- orthorhombic Nb2FeIr3 (Cmmm, orthorhombic): AM05 average DOS within approximately ±0.2 eV of the Fermi level 0.608 states/eV per atom, electron spin polarization in an energy window around EF -22.27 %, maximum spin magnetic moment on a single atom 1.243 Bohr magnetons
- monoclinic C2H4N2NiO4 (P2_1/c, monoclinic): rVV10 (remark: not the ground state) computed band-gap energy 1.3 eV
- hexagonal Sr2NiCuP2 (P-6m2, hexagonal): PBEsol+DMFT maximum long-time d-shell magnetic moment in the paramagnetic phase 0.135 Bohr magnetons, largest instantaneous d-electron local moment 0.945 Bohr magnetons, m*/m_band 1.334
- cubic LaLi5 (F-43m, cubic): HSE06 compression modulus 18 GPa
- RbScGaF7 (Imma): mBEEF (remark: doubtful) mh* (harmonic average over directions) 7.712 mₑ
- rock-salt TlCl (Fm-3m, cubic): QSGW computed band-gap energy 4.1 eV [lab value: TlCl (cubic, Pm-3m): band gap 3.2 eV]
- monoclinic C3H9Br2ISe (C2/c, monoclinic): HSE06 (remark: doubtful) mh* (harmonic average over directions) 5.704 mₑ
- tetragonal CrPt6Tl (P4/mmm, tetragonal): revTPSS average DOS within approximately ±0.2 eV of the Fermi level 1.017 states/eV per atom, electron spin polarization in an energy window around EF 39.71 %, maximum spin magnetic moment on a single atom 2.552 Bohr magnetons
- orthorhombic W2Ru5Ni (Amm2, orthorhombic), -1% isotropic strain within the (001) plane: r²SCAN average DOS within approximately ±0.2 eV of the Fermi level 0.616 states/eV per atom, strain energy Es 5.292 meV per atom, half-trace of the in-plane stress tensor (compression negative) -6.341 GPa
- TaSiC2 (P3m1): MS2 average DOS within approximately ±0.4 eV of the Fermi level 0.322 states/eV per atom
- rhombohedral C4F6 (R-3m, rhombohedral), pressure: 3 GPa: HSE06+D3 computed band-gap energy 7.5 eV
- AsOI (P-1): DD-r²SCANH computed Eg^dir 2.964 eV
- monoclinic C4H21NO6 (P2_1/m, monoclinic), pressure: 0.5 GPa: TASK (remark: doubtful) mh* (harmonic average over directions) 5.774 mₑ
- monoclinic MnCoPd2 (C2/m, monoclinic): rVV10 computed band-gap energy 0.0 eV
- orthorhombic TaNb11 (Immm, orthorhombic): PBEsol average volume per atom 17 A^3/atom
- trigonal MoSn3Se8 (P3m1, trigonal), constrained to the MoSn3S8 lattice: HSE12 computed band-gap energy 0.0 eV
- trigonal ordered PtSe1.2Te0.8 (P-3m1, trigonal), uniaxial [1-100] strain of +1.5%: r²SCAN+D3(BJ) computed band-gap energy 0.0 eV
- BaCuSeO6 (P312): LDA+U average DOS within approximately ±0.2 eV of the Fermi level 0.580 states/eV per atom
- orthorhombic Y4Sb3Se (Pmm2, orthorhombic): r²SCAN+rVV10 average DOS within approximately ±0.2 eV of the Fermi level 0.337 states/eV per atom
- trigonal AgSnGaF6 (P3, trigonal): DD-RSH-CAM computed Eg^dir 7.244 eV
- Cd2GeS4 (I-42m): PBEsol wavenumber of the lowest-lying optical phonon at the Brillouin zone centre (negative if imaginary) 64.79 cm^-1
- tetragonal SrZnF4 (I4_1/a, tetragonal), ε_biax = +1.5% in the (100) plane, all other strains zero: HSE06+BSE binding energy Eb of the lowest-energy direct exciton 1.668 eV, lowest bright exciton energy 5.781 eV, strong-absorption onset (α = 10 μm⁻¹) 5.647 eV, reflectance at 589 nm 4.155 %, refractive index n (λ = 589 nm) 1.512 [lab value: unstrained SrZnF4 (I41/a): refractive index 1.455 (at 589 nm, mean index of uniaxial crystal)]
- C9H9ClN2O2 (P-1), +0.8% biaxial strain in the (001) plane: r²SCAN+D3(BJ)-ATM average volume per atom 10 A^3/atom [lab value: unstrained C9H9ClN2O2 (P-1): volume 10.20 Å³/atom (298 K, diffraction)]
- monoclinic Mg4La4N4SO3 (Cm, monoclinic): PBEsol computed band-gap energy 0.8 eV
- orthorhombic Al2Ga2N2PAs (Amm2, orthorhombic), Amm2 ordered phase, 50% dissimilar pairs: WC computed band-gap energy 0.0 eV
- CdPb5O6, sheet, constrained to the CdSn5O6 lattice: r²SCAN+rVV10 computed Eg^dir 2.325 eV
- monoclinic ordered Ru3Al2Si0.5Ge0.5 (C2/m, monoclinic), uniaxial [100] strain of -1%: r²SCAN average volume per atom 13 A^3/atom
- trigonal Ni2AuCuSn4 (P-3m1, trigonal): MACE-MPA-0 (machine-learned potential) Hill shear modulus 34.70 GPa, Young's modulus (Voigt–Reuss–Hill average) 91.71 GPa, second-order elastic constant C11 124.2 GPa, second-order elastic constant C12 71.98 GPa, second-order elastic constant C13 54.00 GPa, second-order elastic constant C33 163.1 GPa
- NiAu3InBi (P3m1): HSE06 (remark: doubtful: it includes the strain energy of another functional's geometry) formation energy per atom 0.1 eV/atom
- cubic URhSb (F-43m, cubic): PBEsol computed band-gap energy 0.0 eV
- hexagonal PuNi5 (P6/mmm, hexagonal), +0.5% isotropic strain within the (0001) plane: LDA average DOS within approximately ±0.2 eV of the Fermi level 2.396 states/eV per atom, electron spin polarization in an energy window around EF 79.40 %, maximum spin magnetic moment on a single atom 4.343 Bohr magnetons, strain energy Es 0.699 meV per atom, half-trace of the in-plane stress tensor (compression negative) 1.706 GPa
- Ba2WAlO6 (Fm-3m): rSCAN average volume per atom 12 A^3/atom